Crystal; Symmetry; System; Theory; Remark; Result; expt.
Bi2S2Se; Immm; (010) surface, 13.8 Å film; HSE06; -; "mean nearest-neighbor separation 2.710 Å; slab thickness d between the centres of the outermost atoms 11.04 Å; minimum interatomic distance 2.598 Å"; -
TaCo5Al4(1 0 1); P4/mmm; slab thickness = 8.2 Å; PBEsol; -; work function φ 4.12 eV; -
HfTi2GeO8; Cm; Bi(Ti) (5-fold site), site fraction 1/6; AM05; -; "net spin magnetic moment per cell 1 μB; highest spin moment of any atom 0.178 μB"; -
Ti2CGe; R-3m; Va(C)^×, 28 atoms/cell; rMS-RPBEl; -; density of states N(E) averaged over approximately EF ± 0.4 eV 0.542 states/eV per atom; -
Y6GaSn2; P-62m; (10-10) surface, 14.2 Å film; HSE06; -; density of states N(E) averaged over approximately EF ± 0.2 eV 0.926 states/eV per atom; -
strontium tungstate (SrWO4); Cmc21; (0 1 0) surface, slab thickness = 14.5 Å; HSE06; -; CBM depth below vacuum 3.98 eV; -
Rb2BaO2; C2/m; N(O), site fraction 1/14; HISS; doubtful: the moment doesn't fit the electron count, so bands are partly filled on this k-mesh; "theoretical largest gap near EF 0.826 eV; theoretical gap between the highest occupied and lowest unoccupied levels 0.000 eV; net spin magnetic moment per cell 2 μB; highest spin moment of any atom 1.749 μB"; -
ordered Cd0.25Zn0.75S0.75Te0.25; P3m1; Va(Zn)^× (site 4 of 6), 48 atoms/cell; HSE12s; doubtful: the moment doesn't fit the electron count, so bands are partly filled on this k-mesh; "theoretical largest gap near EF 0.931 eV; theoretical gap between the highest occupied and lowest unoccupied levels 0.000 eV; net spin magnetic moment per cell 0.875 μB; highest spin moment of any atom 0.219 μB"; -
SiTe2; -; sheet; r²SCAN; -; valence band maximum below the vacuum level 5.41 eV; -
Rb2CdF2Cl2; I4/mmm; (100) surface, 4.6 Å film; HSE06; -; valence band maximum below the vacuum level 7.31 eV; -
BaO4(1 0 0); C2/c; slab thickness = 4.9 Å; HSE12s; doubtful: this k-mesh is coarse for a metal; CBM depth below vacuum 4.34 eV; -
ordered Cd0.75Hg0.25S; P1; Va(Cd)^× (site 4 of 6), 32 atoms/cell; HSE06; doubtful: the run may have ended in a false, metastable or unconverged electronic or spin state; "theoretical largest gap near EF 1.670 eV; theoretical gap between the highest occupied and lowest unoccupied levels 0.000 eV"; -
FeAu2Ag6; P-1; -; HSE06; -; "density of states N(E) averaged over approximately EF ± 0.4 eV 0.250 states/eV per atom; spin polarization around the Fermi energy -9.92 %; highest spin moment of any atom 3.595 μB"; -
La2PtCu3Al4; P-4m2; Cd(Al) (site 2 of 3), site fraction 1/16; r²SCAN; -; substitution energy 0.70 eV; -
MgAl2GeN4; I-42m; -; PBEsol; doubtful; hole conductivity effective mass (directional harmonic mean) 0.704 m_e; -
Cu4Zn8Sn; C2/m; Sn(Cu)^×, 26-site supercell, all Δμ = 0 relative to the elemental phases; r²SCAN+D3(BJ); -; formation energy 1.93 eV; -
ordered In0.5Ga0.5F3; R-3; Si(In), site fraction 1/4; PBEsol; doubtful; "net spin magnetic moment per cell 0.346 μB; highest spin moment of any atom 0.017 μB"; -
delafossite ScCuO2; R-3m; Cd substituting for Sc, 1 in 13; HSE06; -; "theoretical largest gap near EF 3.011 eV; net spin magnetic moment per cell 1 μB; highest spin moment of any atom 0.169 μB"; undoped ScCuO2 (3-layer polytype, R-3m): optical gap 3.88 eV (powder, UV-vis absorption spectra)
SrCaTi2O6; I-42m; neutral Ca vacancy, 40-atom cell, from the pure elements; PBEsol; doubtful; formation energy 8.82 eV; -
TiPt2(0 1 0); Immm; slab thickness = 5.7 Å; r²SCAN; -; density of states N(E) averaged over approximately EF ± 0.2 eV 0.905 states/eV per atom; -
Pd2Au2Ag3(1 1 0); C2/m; slab thickness = 3.7 Å; SCAN+rVV10; doubtful: it includes the strain energy of another functional's geometry; surface energy σ 1.67 J m⁻²; -
MgPtSn; P-62m; -; HSE06; doubtful: it includes the strain energy of another functional's geometry; formation enthalpy -0.72 eV atom⁻¹; -
TiMo3Ga2C2; P3m1; Va(Ga)^× (next to 6 Ga and 6 Mo), 32 atoms/cell; mBEEF; -; density of states N(E) averaged over approximately EF ± 0.4 eV 0.461 states/eV per atom; -
As8Se3; R-3m; -; rVV10; -; density of states N(E) averaged over approximately EF ± 0.4 eV 0.116 states/eV per atom; -
MnFePd3Ni3; P4mm; -; PBEsol; -; cell volume per atom 12.5 A^3/atom; -
Ba3Fe2O5Te; P4/mmm; Ba(i)^×, 33-site supercell, all Δμ = 0 relative to the elemental phases; PBEsol; not the ground state; formation energy 2.79 eV; -
BaSr3Pd(1 0 0); I4mm; slab thickness = 12.1 Å; optPBE-vdW; doubtful: it includes the strain energy of another functional's geometry; surface energy σ 0.42 J m⁻²; -
ilmenite lithium niobate; -; Co(Li), x_Co = 25%; r²SCAN; -; "theoretical largest gap near EF 2.057 eV; theoretical gap between the highest occupied and lowest unoccupied levels 0.751 eV"; undoped LiNbO3 (trigonal, R3c): band gap 4.0 eV
IrPdSi2(0 1 0); Pmc21; slab thickness = 12.1 Å; BEEF-vdW; -; density of states N(E) averaged over approximately EF ± 0.2 eV 0.228 states/eV per atom; -
TiTa2NbC4; P4mm; Zr(Ta) (site 1 of 2), site fraction 1/8; LDA; doubtful: it includes the strain energy of another functional's geometry; substitution energy -0.37 eV; -
LaRhPd2Al4; R-3m; neutral Pd-on-Rh antisite, 32-atom cell, from the pure elements; PBEsol; -; formation energy 0.33 eV; -
CaTi2Ga4; I4/mmm; -; PBEsol; -; compression modulus 89 GPa; -